First-principles data

monoclinic Ga5N4Sb (space group Cm) by MACE-MPA-0 (machine-learned potential) => ΔE_f -0.2 eV per atom
trigonal Sc2InN3 (space group P-3m1), at 8 GPa by r2SCAN => ΔV/V_0 -3.574 %
orthorhombic MnFeInGa (space group Pmmm) by HSE06 (remark: doubtful) => volume 17 Å3/atom
monoclinic Ac4SeS3Te2 (space group Cm) by HSE06 => ΔE_mix vs. P-3m1 Ac2S2Te and P-3m1 Ac2Se2Te 6.182 meV/atom, harmonic average of the effective mass of holes over crystal directions 0.495 mₑ
monoclinic InSb3P2As2 (space group Cm), in the InGa3P2As2 lattice by HSE06 => theoretical bandgap 0.0 eV
tetragonal Mg2AgAlTe4 (space group I-42m) by PBEsol => theoretical direct band gap 1.659 eV
orthorhombic Ti2Co2Al (space group Immm) by r2SCAN => ΔE_f -0.4 eV per atom
tetragonal Rb2RuClBr5 (space group I4mm) by PBEsol+DMFT => highest long-lived on-site d-electron moment in the paramagnetic (PM) phase 1.731 μ_B, max. instantaneous d moment 2.127 μ_B
monoclinic Sn7Ge (space group Cm), at 4 GPa by r2SCAN => lowest zone-centre optic mode frequency (negative when imaginary) 22.25 cm-1
BaMgAgGe2 (space group I-4m2) by PBEsol => volume 23 Å3/atom
orthorhombic Y3C (space group Immm) by HISS => theoretical bandgap 0.0 eV
monoclinic ruthenium diselenide (space group C2/m), shear strain of +2.4% between the [001] and [010] directions by r2SCAN+D3(BJ) => E_strained − E_unstrained 2.591 meV/atom, shear stress τ 1.708 GPa
MnP-type PtGe (space group Pnma) by HSE06 => volume 16 Å3/atom [observed: volume = 16.14 Å³/atom (diffraction)]
monoclinic Cs3RbAu2Sb2 (space group Pm) by MACE-MPA-0 (machine-learned potential) => ΔE_f -0.5 eV per atom
AlGaSSe2 (space group Cc) by r2SCAN => D_calc 3.462 g cm⁻³, average distance from each atom to its closest neighbor 2.297 Å, a 9.899 Å, cell parameter along the b axis 9.880 Å, length of lattice vector c 7.486 Å, conventional-cell β 131.3 degrees
monoclinic CuInSO (space group C2/m) by HSE06 => ΔE_f -0.8 eV per atom
SrPdZnGa2 (space group I-4m2) by HSE06 => volume 21 Å3/atom
Mn4AlC (space group I422) by MS-B86bl => mean density of states in a window of roughly ±0.2 eV centred on E_F 0.880 states/eV per atom
triclinic CdInAlSe3Te (space group P1) by vdW-DF3-opt2 => volume 29 Å3/atom
Ba2AuP (space group Fm-3m) by MACE-MPA-0 (machine-learned potential) => ΔE_f -0.9 eV per atom
trigonal Ge3Ga3Sb3SeS2 (space group P31m) by SevenNet-0+D3(BJ) (machine-learned potential) => B_0 48 GPa
triclinic CaMg2ZnBi2N6 (space group P1) by LDA (remark: doubtful: the gap is so narrow that the bands may be inverted) => harmonic average of the effective mass of holes over crystal directions 0.889 mₑ
cubic Fr2TlScCl6 (space group Fm-3m) by PBEsol+SOC => lowest zone-centre optic mode frequency (negative when imaginary) -29.67 cm-1
monoclinic K2H2Se (space group C2/c) by SCAN+rVV10 => ΔE_f -0.8 eV per atom